Calculated properties

LaAu (space group Cmcm), Ag substituting for Au, under -0.5% of biaxial strain in the (001) plane, 1 in 12 by GGA-PBEsol => density of states within about 0.4 eV of the Fermi energy 0.845 states/eV per atom
trigonal Ti2ZrSrBa2O9 (space group P-3m1) by MACE-MPA-0+D3(BJ) (machine-learned potential) (remark: doubtful: the cell and its end members may not have kept one structure) => ΔE_mix vs. P-3m1 Ba3ZrTi2O9 and P-3m1 Sr3ZrTi2O9 1.153 meV/atom
orthorhombic PtPd3Ni2Si3 (platinum palladium nickel silicide) (space group Amm2), (010) facet, 15.8 Å thick film by r2SCAN meta-GGA => vacuum work function 4.7 eV
ZnCl2 (space group I-42d) by GGA-PBEsol => length of lattice vector a 5.485 Å, unit-cell edge length c 10.05 Å; vs experimental value: a = 5.4, c = 10.35 Å (X-ray diffraction)
monoclinic intermetallic Ni2Al5 (space group C2/m), (100) facet, 8.9 Å thick film by EAM (force field) => surface energy 1.4 J/m²
trigonal intermetallic Cu2Al3 (space group P-3m1) by SevenNet-0 (machine-learned potential) => formation energy -0.2 eV per atom
BiSbTe3, sheet by PBE+D3(BJ) => EA 4.2 eV
monoclinic PtSnS2TeSe (space group Pm) by DFT-LDA => density of states within about 0.4 eV of the Fermi energy 0.265 states/eV per atom
SnPb2S3 (space group I4/mmm), (110) surface, 11.9 Å film by GGA-PBE => nearest-neighbor distance averaged over all atoms 2.694 Å, distance between the top and bottom atomic planes of the slab 8.980 Å, closest atom–atom distance 2.594 Å
FeNiB2 (space group Amm2), (010) surface, 4.3 Å film by RPBE (remark: doubtful: it includes the strain energy of another functional's geometry) => surface energy 2.9 J/m²
BaSrHfZrO6 (space group Pmmm) by GGA-PBE (remark: doubtful: the cell and its end members may not have kept one structure) => ΔE_mix vs. P4/mmm Ba2HfZrO6 and P4/mmm Sr2HfZrO6 1.702 meV/atom
trigonal ZrWS3Se (space group P3m1), neutral antisite S on the Se sublattice (S(Se)), 24-atom supercell, elemental reference states by PET-OMAD-S (machine-learned potential) (remark: doubtful: it includes the strain energy of another functional's geometry) => energy of formation -0.3 eV